* Pt3Ag (space group Pm-3m, No. 221), at the lattice parameters of Pt3Sn: r²SCAN average nearest-neighbor distance 2.849 Å, average Ag-site bond length (12 nearest neighbors) 2.849 Å
* SiO2 (space group P6222, No. 180): Tersoff (force field) (remark: without LO-TO splitting) highest-frequency Γ mode without LO–TO splitting 1241 cm-1; vs measured: SiO2 (rutile (stishovite), P42/mnm): highest zone-centre phonon 967 cm⁻¹ (Raman scattering)
* NaMgAs (space group P4/nmm), +2.4% biaxial strain in the (001) plane: PBE+D3(BJ) cell volume per atom 23 Å³ per atom; vs measured: unstrained NaMgAs (P4/nmm): volume 23.26 Å³/atom (diffraction)
* Hf2Zr3O10 (space group I4/mmm, No. 139), +1% (001) biaxial strain: PBEsol cell length a 3.605 Å, c-axis lattice parameter 25.15 Å, ρ 8.033 g/cm3, average nearest-neighbor distance 2.194 Å, shortest Hf–neighbor distance in the first coordination shell 2.191 Å, maximum distance from Hf to its first-shell neighbors 2.191 Å
* 2H-SnS2, under 1.5 GPa: HSE06 computed smallest direct gap 2.285 eV; vs measured: SnS2 (CdI2 type, P-3m1) at ambient pressure: smallest direct gap 2.88 eV (single crystal, forbidden direct transitions, optical absorption)
* CrGaF5 (space group Immm, No. 71): MACE-MPA-0 (machine-learned potential) (remark: without LO-TO splitting) highest-frequency Γ mode without LO–TO splitting 569 cm-1
* ST12 Ge: PBE lowest q = 0 optical phonon frequency ν_opt (minus sign if imaginary) 48.82 cm-1
* B4 MgO, +2.4% strain along the [0001] axis, no transverse cell relaxation: PBEsol lowest q = 0 optical phonon frequency ν_opt (minus sign if imaginary) 182.2 cm-1